DFT results

| Crystal | Symmetry | Case | Theory | Volume [A^3/atom] | measured |
|---|---|---|---|---|---|
| PbAgSeF | P4/nmm | ε_biax = +2% in the (001) plane | DFT (PBEsol) | 19.7 | - |
| ZrSn2S3Te3 | P3m1 | +0.8% [11-20] uniaxial strain | rev-vdW-DF2 | 27.1 | - |
| SnSe (stannous selenide) | I4/m | ε_biax = -1.6% in the (001) plane | HSE06 hybrid DFT | 33.6 | unstrained SnSe (Fm-3m): volume = 27.27 Å³/atom (diffraction) |
| FeSc4 | I4/m | +3% [001] uniaxial strain | DFT (PBEsol) | 20.3 | - |
| ilmenite-type MgGeO3 | R-3 | -1% uniaxial strain along [1-100] | r2SCAN meta-GGA | 9.6 | unstrained MgGeO3 (R-3): volume = 9.67 Å³/atom (diffraction) |
| MgLaIrGe2 | I-4m2 | +1.2% uniaxial strain along [001] | TPSS | 19.8 | - |
| ordered W0.5Mo0.5Co3 | P-6m2 | - | r2SCAN meta-GGA | 11.4 | - |
| Co2NiCuO4 | P2/m | - | r2SCAN meta-GGA | 9.6 | - |
| YSi3 | Pm-3m | - | DFT-LDA | 16.8 | - |
| Te (tellurium) | Pm-3m | 1.5 GPa | WC | 30.6 | Te (P3121) at ambient pressure: volume = 34.00 Å³/atom (diffraction) |
| Cu3NbSe3Te | R3m | - | PET-OMat-S+D3(BJ) (machine-learned potential) | 22.1 | - |
| HfWSiGe3 | C2 | - | DFT (PBEsol) | 15.7 | - |